Simulation summary

formula, symmetry, system, method, result, measured
B20 MnSi, -, -, DFT-LDA, magnetic moment per atom 0.4 μB/atom, "saturation moment per atom = 0.2 μB (cubic B20, single crystal, SQUID magnetometry)"
orthorhombic In2AlP2Sb, "Imm2, orthorhombic", "(010)-oriented surface, 4.3-Å-thick slab", DFT-LDA, surface energy 0.6 J m⁻², -
monoclinic Fe2Ni3Al5, "C2/m, monoclinic", -, DFT (PBEsol), V/N 12 Å³/atom, -
tetragonal Hf2Cd, "I4/mmm, tetragonal", "(001)-oriented surface, 6.9-Å-thick slab", r2SCAN+rVV10, surface energy 3.0 J m⁻², -